First-principles data

crystal  symmetry  case  theory  remark  result  measured
orthorhombic SiO2  Ibam  uniaxially strained by -3.6% along [100]  DFT-r2SCAN  -  lattice constant a 4.675 Å; lattice constant b 10.74 Å; lattice constant c 8.932 Å; density 2.669 g/cm³; mean distance to the nearest neighbour 1.608 Å; shortest distance from O to its first shell of neighbours 1.605 Å  unstrained SiO2 (hexagonal): density = 2650 kg/m³ (298 K)
1T-HfS2  P-3m1  under an applied pressure of 1.5 GPa  r²SCAN+D3(BJ)  -  lattice constant a 3.598 Å; lattice constant c 5.703 Å; density 6.301 g/cm³; mean distance to the nearest neighbour 2.526 Å; shortest distance from S to its first shell of neighbours 2.526 Å; longest distance from S to its first shell of neighbours 2.526 Å  HfS2 (CdI2 type, P-3m1) at ambient pressure: a = 3.635 Å; HfS2 (P-3m1) at ambient pressure: density = 6.03 g/cm³
rhombohedral AlSiP  R3m  -  DFT-r2SCAN  -  lattice constant a 3.853 Å; lattice constant c 28.65 Å; density 2.327 g/cm³; mean distance to the nearest neighbour 2.335 Å  -
orthorhombic magnesium zinc oxide Mg3ZnO4  Pmm2  -  DFT-r2SCAN  -  lattice constant a 3.479 Å; lattice constant b 4.220 Å; lattice constant c 6.019 Å; density 3.801 g/cm³; mean distance to the nearest neighbour 2.002 Å; shortest distance from Mg to its first shell of neighbours 1.993 Å  -
cubic intermetallic MgHfCu4  F-43m  -  DFT-r2SCAN  -  lattice constant a 6.972 Å; density 8.957 g/cm³; mean distance to the nearest neighbour 2.603 Å  -
trigonal intermetallic BaCaAu2Ag2  P-3m1  under an applied pressure of 4 GPa  DFT-r2SCAN  -  lattice constant a 4.721 Å; lattice constant c 7.456 Å; density 9.080 g/cm³; mean distance to the nearest neighbour 2.916 Å; shortest distance from Ba to its first shell of neighbours 3.475 Å; longest distance from Ba to its first shell of neighbours 3.728 Å  -
tetragonal BSi2P  I-42d  -  DFT-r2SCAN  -  lattice constant a 4.962 Å; lattice constant c 9.856 Å; density 2.681 g/cm³; mean distance to the nearest neighbour 2.083 Å  -
cubic intermetallic RuSn  Pm-3m  -  DFT-r2SCAN  -  lattice constant a 3.211 Å; density 11.02 g/cm³; mean distance to the nearest neighbour 2.781 Å; mean distance from Sn to its 8 nearest neighbours 2.781 Å  -
tetragonal Ca4P2O  I4/mmm  -  DFT-r2SCAN  -  lattice constant a 4.498 Å; lattice constant c 15.05 Å; density 2.598 g/cm³; mean distance to the nearest neighbour 2.529 Å  a = 4.497 Å
tetragonal GaAl2P2As  I-4m2  uniaxially strained by +1.5% along [110]  DFT-r2SCAN  -  lattice constant a 3.934 Å; lattice constant c 16.51 Å; density 3.387 g/cm³; mean distance to the nearest neighbour 2.390 Å; shortest distance from P to its first shell of neighbours 2.379 Å; longest distance from P to its first shell of neighbours 2.385 Å  -
hexagonal intermetallic Mg6InSn  P-6m2  -  DFT-r2SCAN  -  lattice constant a 6.277 Å; lattice constant c 5.204 Å; density 3.547 g/cm³; mean distance to the nearest neighbour 3.132 Å  -
monoclinic MnAsS4  C2/m  -  r²SCAN+rVV10  -  lattice constant a 11.63 Å; lattice constant b 3.388 Å; lattice constant c 5.941 Å; density 3.713 g/cm³; mean distance to the nearest neighbour 2.339 Å; β of the conventional cell 99.58 °  -
tetragonal intermetallic Eu3CaMg2  P4/mmm  -  DFT-PBEsol  -  lattice constant a 3.907 Å; lattice constant c 13.27 Å; density 4.464 g/cm³; mean distance to the nearest neighbour 3.476 Å; mean distance from Eu to its 8 nearest neighbours 3.547 Å  -
rhombohedral GeSn9  R3m  ε_biax = +3% in the (0001) plane  DFT-r2SCAN  -  lattice constant a 4.725 Å; lattice constant c 55.30 Å; density 5.316 g/cm³; mean distance to the nearest neighbour 2.812 Å; shortest distance from Ge to its first shell of neighbours 2.671 Å; longest distance from Ge to its first shell of neighbours 2.826 Å  -
HgSb2S4  C2/m  -  r²SCAN+D3(BJ)  -  lattice constant a 14.54 Å; lattice constant b 3.936 Å; lattice constant c 13.71 Å; density 5.442 g/cm³; mean distance to the nearest neighbour 2.423 Å; β of the conventional cell 117.1 °  -
Ge3SSeTe  Cm  -  DFT-PBEsol  -  lattice constant a 7.079 Å; lattice constant b 3.962 Å; lattice constant c 9.626 Å; density 5.617 g/cm³; mean distance to the nearest neighbour 2.615 Å; β of the conventional cell 91.09 °  -
Ta2GaC MAX phase  P63/mmc  ε_biax = +2.4% in the (0001) plane  DFT-r2SCAN  -  lattice constant a 3.181 Å; lattice constant c 13.23 Å; density 12.70 g/cm³; mean distance to the nearest neighbour 2.344 Å; shortest distance from Ta to its first shell of neighbours 2.192 Å; longest distance from Ta to its first shell of neighbours 2.192 Å  unstrained Ta2GaC (P63/mmc): a = 3.104, c = 13.57 Å (cell quoted from ICSD 617926), density = 13.05 g/cm³ (theoretical density from lattice parameters)
cubic intermetallic MgScIrRh  F-43m  -  DFT-r2SCAN  -  lattice constant a 6.308 Å; density 9.641 g/cm³; mean distance to the nearest neighbour 2.732 Å  -
In3NP2  P3m1  -  DFT-r2SCAN  -  lattice constant a 3.964 Å; lattice constant c 19.52 Å; density 5.255 g/cm³; mean distance to the nearest neighbour 2.371 Å  -
trigonal Mg2Al2Se3Te2  P-3m1  -  rev-vdW-DF2  -  lattice constant a 4.056 Å; lattice constant c 16.55 Å; density 4.187 g/cm³; mean distance to the nearest neighbour 2.537 Å  -
hexagonal barium strontium gallium silicide Ba3SrGa4Si4  P-6m2  uniaxially strained by -2.25% along [0001]  DFT-PBEsol  doubtful  lattice constant a 8.439 Å; shortest distance from Ga to its first shell of neighbours 2.424 Å; longest distance from Ga to its first shell of neighbours 2.450 Å  -
orthorhombic intermetallic CaRhAg  Imma  -  DFT-r2SCAN  -  lattice constant a 5.459 Å; lattice constant b 5.470 Å; lattice constant c 7.766 Å; density 7.184 g/cm³; mean distance to the nearest neighbour 2.875 Å  -
trigonal In6N3PAs2  P31m  -  DFT-r2SCAN  -  lattice constant a 6.713 Å; lattice constant c 6.491 Å; density 5.977 g/cm³; mean distance to the nearest neighbour 2.290 Å  -
orthorhombic silver selenide Ag2Se  P212121  -  DFT-r2SCAN  -  lattice constant a 4.449 Å; lattice constant b 7.067 Å; lattice constant c 7.674 Å; density 8.112 g/cm³; mean distance to the nearest neighbour 2.657 Å  a = 4.333, b = 7.062, c = 7.764 Å (diffraction, on the paper's own axes), density = 8.216 g/cm³ (288 K)
cubic zinc nitride Zn4N  Pm-3m  -  DFT-r2SCAN  -  lattice constant a 4.109 Å; density 6.593 g/cm³; mean distance to the nearest neighbour 2.225 Å; mean distance from Zn to its 2 nearest neighbours 2.267 Å  -
cubic potassium lead oxide K2Pb2O3  I213  -  DFT-r2SCAN  -  lattice constant a 8.448 Å; density 5.955 g/cm³; mean distance to the nearest neighbour 2.367 Å; mean distance from K to its 6 nearest neighbours 2.876 Å  a = 8.42 Å (cubic, X-ray diffraction), density = 5.98 g/cm³ (cubic)
tetragonal InGa2PAs2  I-4m2  -  DFT-HSE06  -  lattice constant a 4.054 Å; lattice constant c 17.36 Å; density 5.065 g/cm³; mean distance to the nearest neighbour 2.462 Å; mean distance from In to its 4 nearest neighbours 2.601 Å  -
tetragonal intermetallic Ti3Cu4  I4/mmm  uniaxially strained by +0.5% along [001]  DFT-r2SCAN  -  lattice constant a 3.109 Å; lattice constant c 19.88 Å; density 6.877 g/cm³; mean distance to the nearest neighbour 2.573 Å; shortest distance from Cu to its first shell of neighbours 2.535 Å; longest distance from Cu to its first shell of neighbours 3.109 Å  unstrained Ti3Cu4 (I4/mmm): a = 3.12, c = 19.94 Å (diffraction)
TaMoB2  C2  -  DFT-r2SCAN  -  lattice constant a 3.226 Å; lattice constant b 8.557 Å; lattice constant c 3.117 Å; density 11.53 g/cm³; mean distance to the nearest neighbour 2.111 Å; mean distance from Mo to its 7 nearest neighbours 2.387 Å  -
MgCdSe2  R3m  -2.4% uniaxial strain along [0001]  DFT-HSE06  -  lattice constant a 4.309 Å; lattice constant c 20.41 Å; density 4.475 g/cm³; mean distance to the nearest neighbour 2.583 Å; shortest distance from Cd to its first shell of neighbours 2.641 Å; longest distance from Cd to its first shell of neighbours 2.644 Å  -
ilmenite-type MgGeO3  R-3  uniaxially strained by +1% along [0001]  DFT-r2SCAN  -  lattice constant a 4.937 Å; lattice constant c 13.87 Å; density 4.934 g/cm³; mean distance to the nearest neighbour 1.899 Å; shortest distance from Mg to its first shell of neighbours 2.021 Å; longest distance from Mg to its first shell of neighbours 2.180 Å  unstrained MgGeO3 (R-3): a = 4.938, c = 13.743 Å (diffraction); unstrained MgGeO3 (ilmenite, R-3): density = 4.97 g/cm³
orthorhombic scandium gold oxide ScAuO3  Cmmm  -  DFT-r2SCAN  -  lattice constant a 8.070 Å; lattice constant b 10.09 Å; lattice constant c 3.159 Å; density 7.489 g/cm³; mean distance to the nearest neighbour 2.008 Å; mean distance from Sc to its 4 nearest neighbours 2.039 Å  -